{"formula": "Co2GeSi", "sg": "P4/mmm, #123", "xc": "PBE", "density of states within about 0.2 eV of the Fermi level [states/eV per atom]": 0.530, "mean Fermi velocity [10⁵ m/s]": 3.848, "spin polarisation near the Fermi level [%]": -17.88, "largest spin moment on one atom [μB]": 0.510}
{"formula": "NaTaN2", "sg": "R-3m, #166", "case": "on the lattice of CuTaN2", "xc": "TPSS", "hole mass (harmonic mean over directions) [m_e]": 0.852}
{"formula": "TiSiN2O", "sg": "Cm, #8", "xc": "PBE", "hole mass (harmonic mean over directions) [m_e]": 1.600}
{"formula": "SiO2 (silicon(IV) oxide)", "sg": "P41212, #92", "case": "at 6 GPa", "xc": "PBEsol", "theoretical smallest direct gap [eV]": 5.818, "observed": "SiO2 (P42/mnm) at ambient pressure: optical gap 8.75 eV (single crystal, 290 K, optical absorption threshold)"}
{"formula": "Sn3S4Se2", "sg": "P3m1, #156", "case": "+1.2% biaxial strain in the (0001) plane", "xc": "LDA", "remark": "doubtful: it includes the strain energy of another functional's geometry", "energy relative to the unstrained cell [meV/atom]": 6.315}
{"formula": "HfN (hafnium(III) nitride)", "sg": "Fm-3m, #225", "case": "on the lattice of TiN", "xc": "revTPSS", "density of states within about 0.2 eV of the Fermi level [states/eV per atom]": 0.248, "mean Fermi velocity [10⁵ m/s]": 12.69}
{"formula": "LaBiAl2O6", "sg": "P-3m1, #164", "xc": "HSE06@PBE", "theoretical band gap [eV]": 3.27}
{"formula": "BiSbSeTe2", "sg": "Cm, #8", "case": "+3% biaxial strain in the (001) plane", "xc": "HSE06@PBE", "theoretical smallest direct gap [eV]": 0.633}
{"formula": "HfS2 (hafnium(IV) sulfide)", "case": "free-standing 2D crystal", "xc": "HSEsol", "theoretical smallest direct gap [eV]": 2.905}
{"formula": "InB3P4", "sg": "P-43m, #215", "xc": "RPBE+D3", "bulk modulus [GPa]": 119}
{"formula": "In7Te10", "sg": "R32, #155", "case": "+2.4% biaxial strain in the (11-20) plane", "xc": "PBE", "theoretical smallest direct gap [eV]": 1.016}
{"formula": "wurtzite ZnO", "sg": "P63mc", "xc": "WC", "theoretical smallest direct gap [eV]": 0.702, "observed": "band gap 3.37 eV (wurtzite)"}